First-principles data

| Crystal | Space group | Case | Theory | Result | experiment |
|---|---|---|---|---|---|
| NaCl-type calcium telluride | - | - | HSE | calculated least direct gap 3.51 eV; calculated band gap with spin-orbit coupling 1.98 eV | optical gap = 4.1 eV |
| Ba3Sc2WO9 | P-3m1 | element: O | r2SCAN, with a core hole | mean O 1s binding energy with a core hole 527.83 eV; range of the O 1s binding energies over the sites 0.86 eV | - |
| lanarkite (monobasic lead sulfate) | - | - | r²SCAN | shear modulus 15 GPa; Young's modulus 40 GPa | - |
| Sr7Mn4O15 | P21/c | - | r2SCAN+U+rVV10 | shear modulus 69 GPa; Young's modulus 175 GPa | - |